TiSiGe [F222, orthorhombic] by CHGNet 0.3.0 (machine-learned potential) => volume 15.2 Å³/atom
Pt4Pd [C2/m, monoclinic] by SevenNet-l3i5 (machine-learned potential) => volume 15.7 Å³/atom
LiAgTaNbO6 [C2, monoclinic] by PBE => volume 13.5 Å³/atom
SnPbGeSiO8 [P2, monoclinic] by PBE => volume 11.2 Å³/atom
Mn3As2 [C2/m, monoclinic] by SevenNet-l3i5 (machine-learned potential) => volume 14.1 Å³/atom
zinc-blende beryllium sulphide by PET-MAD-S 1.6+D3(BJ) (machine-learned potential) => volume 14.2 Å³/atom
MnCoPdNi [Pmm2, orthorhombic] by PBE => volume 12.8 Å³/atom
Ti3CN2 [P-3m1, trigonal] by PBEsol => volume 9.5 Å³/atom
edgarbaileyite (Hg6Si2O7) by PBE+D3(BJ) => volume 17.2 Å³/atom; vs experiment: volume = 16.74 Å³/atom (diffraction)
Cs2Ga2TeS3 [P1, triclinic] by PBE => volume 35.9 Å³/atom
PdPt3Se8 [R-3, rhombohedral] by PBEsol => volume 19.3 Å³/atom
Zn4Te2SeS [P-42m, tetragonal] by MACE-MPA-0 (machine-learned potential) => volume 25.8 Å³/atom
Ti4Ta2NbVSi8 [Cmmm] by PBE => volume 15.0 Å³/atom
HfGeZrTiO8 [P2] by r²SCAN+D3(BJ) => volume 12.4 Å³/atom
TlTiAsSe5 [P-1, triclinic] by PBE => volume 30.9 Å³/atom
CuAu-ordered Ga2SbAs [P-4m2] by PBEsol => volume 25.7 Å³/atom
CsNdTe2 [R-3m, rhombohedral] by CHGNet 0.3.0 (machine-learned potential) (remark: not the ground state) => volume 43.1 Å³/atom; vs experiment: volume = 40.78 Å³/atom (diffraction)
hexagonal sodium bismuthide [P63/mmc, hexagonal] by PET-OMAD-S (machine-learned potential) => volume 30.6 Å³/atom
tetrasodium orthosilicate (Na4SiO4) [P-1, triclinic] by SevenNet-0 (machine-learned potential) => volume 13.2 Å³/atom; vs experiment: volume = 12.71 Å³/atom (diffraction)
cubic strontium hafnate [Pm-3m, cubic] by PBE+U => volume 14.2 Å³/atom
Mn2IrGe [F-43m, cubic] by MACE-MPA-0 (machine-learned potential) => volume 13.5 Å³/atom
Ba2SrPbO [P4/mmm, tetragonal] by PBE => volume 31.8 Å³/atom
ordered W0.5Mo0.5O3 [Pm, monoclinic] by rev-vdW-DF2 => volume 12.7 Å³/atom
SnSi5Ge3C3 [Pm, monoclinic] by PET-MAD-S 1.6 (machine-learned potential) => volume 16.4 Å³/atom